Computed values

Compound, Space group, Case, Functional, Remark, Result, experiment
lithium hexachloroniobate, #148, [0001] axis strained uniaxially by -2.4%, HSE06, -, calculated smallest valence-to-conduction band gap at the same k-point 3.100 eV, -
Rb5Cl3Br2, Immm, -0.5% biaxial strain in the (001) plane, PBEsol, doubtful, harmonic average of the effective mass of holes over crystal directions 1.859 m_0, -
B2 MgLi, -, -, WC, -, average volume per atom 20.1 Å³/atom, -
CoNiCu, P3m1, -, MACE-MPA-0 (machine-learned potential), -, ΔE_f 0.06 eV atom⁻¹, -
Co4GeSi3, #6, -, LAK, -, total magnetic moment per atom 0.28 μB per atom, -
Fe2CaPAs, #107, -, TPSS, -, density of electronic states g(E) within roughly 0.2 eV on either side of the Fermi level 0.441 states/eV per atom, -
beta′-RuTa, -, [100] axis strained uniaxially by +3.6%, PBEsol, -, density of electronic states g(E) within roughly 0.2 eV on either side of the Fermi level 1.046 states/eV per atom; average v_F 4.514 10⁵ m/s; strain energy E_s 13.08 meV atom⁻¹; uniaxial normal stress (compression negative) 6.274 GPa, -
VGaGe2, #156, -, PBE, -, calculated density 5.928 g/cm3; average nearest-neighbor distance 2.517 angstrom; unit cell dimension a 4.015 angstrom; cell parameter along the c axis 16.00 angstrom; mean bond length between the Ge site and its 4 nearest neighbours 2.561 angstrom, -
CdZn2S3, P3m1, +0.8% biaxial strain in the (0001) plane, PBEsol, -, strain along the (0001) plane normal -0.572 %, -
Sn2PbBaO6, #8, -, r2SCAN, doubtful, harmonic average of the effective mass of holes over crystal directions 1.427 m_0, -
Al2Ba3Si2, #71, biaxially strained by +1.5% in the (100) plane, PBEsol, -, density of electronic states g(E) within roughly 0.2 eV on either side of the Fermi level 0.518 states/eV per atom; strain energy E_s 3.334 meV atom⁻¹; mean in-plane stress σ_∥ (positive = tensile) 1.160 GPa, -
Sn5GeSi4, #160, biaxially strained by -2% in the (11-20) plane, PBEsol, -, average volume per atom 26.5 Å³/atom, -
GaInAs2, #156, -, PBE0, "doubtful: the run may have ended in a false, metastable or unconverged electronic or spin state", calculated band gap 0.00 eV, "Ga0.5In0.5As (alloy, F-43m): band gap 0.72 eV (polycrystal, 300 K, direct, n = 5e16 to 2.5e18 cm-3, photoconductivity)"
nickel indium sulfide thiospinel, -, [111] axis strained uniaxially by -0.75%, PBEsol, -, unit cell dimension a 10.36 angstrom; calculated density 4.978 g/cm3; average nearest-neighbor distance 2.322 angstrom; shortest bond length from S to its first coordination sphere 2.203 angstrom; distance from S to its farthest first-shell neighbor 2.208 angstrom; mean transverse normal strain 0.233 %, "unstrained NiIn2S4 (spinel, Fd-3m): a = 10.464 Å, density 4.71 g/cm³ (298 K)"
α-cristobalite silicon dioxide, #92, -, r2SCAN, -, E − E(C2/c) -1.53 meV atom⁻¹, -
Ni2PdIrSi2Ge2, #6, biaxially strained by -0.75% in the (001) plane, PBEsol, -, calculated band gap 0.00 eV, -
rhombohedral aluminium carbide, -, biaxially strained by +1.5% in the (0001) plane, PET-OMat-S+D3(BJ) (machine-learned potential), -, average volume per atom 11.7 Å³/atom, unstrained Al4C3 (R-3m): volume 11.42 Å³/atom (diffraction)
Mo6WNb, #47, [100] axis strained uniaxially by +1.2%, PBE, -, density of electronic states g(E) within roughly 0.2 eV on either side of the Fermi level 0.520 states/eV per atom; strain energy E_s 2.517 meV atom⁻¹; uniaxial normal stress (compression negative) 4.416 GPa, -
In3P2Sb, #119, under 4.5 GPa, PBE0, -, calculated band gap 1.54 eV, -
hexagonal divanadium nitride, -, [11-20] axis strained uniaxially by +0.5%, GFN1-xTB (tight binding), -, strain energy E_s 0.213 meV atom⁻¹; uniaxial normal stress (compression negative) 0.841 GPa, -
gallium(II) selenide, #12, -, PBEsol+D3(BJ), -, calculated band gap 0.69 eV, GaSe (β): band gap 2.1 eV (single crystal)
ZnMgO2, #156, -, PBE0@PBE, -, calculated smallest valence-to-conduction band gap at the same k-point 4.334 eV, "ZnMgO2 (alloy, P63mc): band gap 4.5 eV (film)"
Nb3MoRu4, Pmmm, -, r2SCAN, -, average volume per atom 15.6 Å³/atom, -
Ga4PAs2Sb, Pmm2, -, r2SCAN, doubtful: it includes the strain energy of another functional's geometry, ΔE_f -0.38 eV atom⁻¹, -